{"formula": "Cl1 O3 Sc1 Sr2(100)", "sg": "P4/nmm", "case": "t_film = 10.2 Å", "xc": "HSE06", "electron affinity [eV]": 1.39}
{"formula": "O2 Zr1", "sg": "C2/m", "xc": "HISS+SOC", "calculated band gap [eV]": 6.60, "expt.": "O2 Zr1 (phase not stated): band gap 5.8 eV (gate oxide)"}
{"formula": "Mo1 O2 Sc1(11-20)", "sg": "R-3m", "case": "t_film = 7.6 Å", "xc": "r2SCAN", "mean distance to the nearest neighbour [Å]": 2.016, "distance between the film's outermost nuclei [Å]": 6.130, "shortest distance between two atoms [Å]": 1.961}
{"formula": "RhPdCuAl", "sg": "F-43m", "xc": "r2SCAN+SOC", "density of states within about 0.4 eV of the Fermi level [states/eV per atom]": 0.340}
{"formula": "I4 Li1 Sc1", "sg": "C2/m", "xc": "r2SCAN+D3(BJ)", "remark": "doubtful", "electron effective mass [electron masses]": 1.27}
{"formula": "Cd1 Pb3 S4(100)", "sg": "Imm2", "case": "t_film = 10.1 Å", "xc": "HSE12+SOC", "calculated smallest direct gap [eV]": 1.599}
{"formula": "Hf2 S1 Se4 Te3 Zr2", "sg": "Cm", "xc": "r2SCAN+D3(BJ)", "volume [Å³ per atom]": 27.2}
{"formula": "CaCuO2", "sg": "P4/mmm", "case": "Te substituting for Cu, 1 in 8", "xc": "BEEF-vdW", "substitution energy [eV]": 0.41}
{"formula": "Au1 O3 Ra2(001)", "sg": "Immm", "case": "t_film = 20.1 Å", "xc": "r2SCAN+SOC", "density of states within about 0.2 eV of the Fermi level [states/eV per atom]": 0.070}
{"formula": "Ag3 Mg2 Pd1 Zn2", "sg": "Fmmm", "xc": "PBEsol", "formation energy [eV per atom]": -0.27}
{"formula": "Co1 Hf3 Nb3 Sb2", "sg": "P-62m", "xc": "MACE-MPA-0 (machine-learned potential)", "bulk modulus [GPa]": 166}
{"formula": "Nd1 Te3", "sg": "Cmcm", "xc": "rVV10", "volume [Å³ per atom]": 32.5, "expt.": "Nd1 Te3 (Ama2): volume 30.64 Å³/atom (diffraction)"}
{"formula": "Al4 As4 Cd1 S1", "sg": "Cm", "xc": "PBEsol+D3(BJ)", "calculated band gap [eV]": 1.43}
{"formula": "S4 V3", "sg": "P63/m", "xc": "PET-OMat-S (machine-learned potential)", "formation energy [eV per atom]": -1.02}
{"formula": "FeAl2", "sg": "P4/mmm", "case": "Zn substituting for Fe, 1 in 8", "xc": "MACE-MPA-0 (machine-learned potential)", "substitution energy [eV]": 1.32}
{"formula": "Ni5 Pt1(10-10)", "sg": "P-3m1", "case": "t_film = 8.9 Å", "xc": "PBEsol", "magnetic moment [μB per atom]": 0.61}
{"formula": "PdSe2", "sg": "Pa-3", "case": "Cd substituting for Pd, 1 in 8", "xc": "r2SCAN+SOC", "substitution energy [eV]": -0.19}
{"formula": "Ag1 Ca4 Pd1", "sg": "P4/mcc", "case": "zinc replacing palladium, 1 out of 4", "xc": "PBEsol", "substitution energy [eV]": 1.08}
{"formula": "HfZrNbN3", "sg": "P-6m2", "xc": "PBEsol", "density of states within about 0.4 eV of the Fermi level [states/eV per atom]": 0.254}
{"formula": "Zn6Se4TeS", "sg": "C222", "xc": "PBEsol", "calculated band gap [eV]": 1.20}
{"formula": "MgTiCu4In2", "sg": "P4/mmm", "case": "Pt substituting for Cu, 1 in 16", "xc": "r2SCAN", "lattice constant a [Å]": 4.449, "lattice constant c [Å]": 6.221, "mean distance from the doped site to its 14 nearest neighbours [Å]": 2.910, "change in volume per atom [%]": 0.857}
{"formula": "B2 Mn3 O6", "sg": "Pnnm", "case": "selenium replacing oxygen (site 1 of 2), 1 out of 24", "xc": "PBEsol", "remark": "not the ground state", "calculated widest gap near the Fermi level [eV]": 0.643, "calculated gap between filled and empty levels [eV]": 0.643}
{"formula": "K2Li2PbO4", "sg": "C2/m", "case": "neutral F interstitial, 27-atom cell", "xc": "r2SCAN", "net spin moment of the cell [μB]": 1, "largest spin moment on one atom [μB]": 0.662}
{"formula": "TiTaN", "sg": "P3m1", "case": "O substituting for N, 1 in 9", "xc": "HSE12s+SOC", "density of states within about 0.4 eV of the Fermi level [states/eV per atom]": 0.259}